DFT results

Compound	Symmetry	Theory	Remark	Result	lab value
Y2Ag2Se3S	Cm, #8	r2SCAN meta-GGA	-	slope of Eg versus pressure -10.5 meV/GPa; theoretical V(dE_g/dV) 0.65 eV; theoretical dE_g^dir/d ln V 0.65 eV; bulk modulus under hydrostatic loading 61.6 GPa	-
SmMn7O12	Im-3, #204	HSE06 hybrid DFT	4f moments left out	largest unsigned sphere-projected magnetic moment among manganese sites 3.51 μB	SmMn7O12 (monoclinic quadruple perovskite I2/m, C2/m): ordered moment = 3.27 μB (for Mn, 1.5 K, neutron powder diffraction)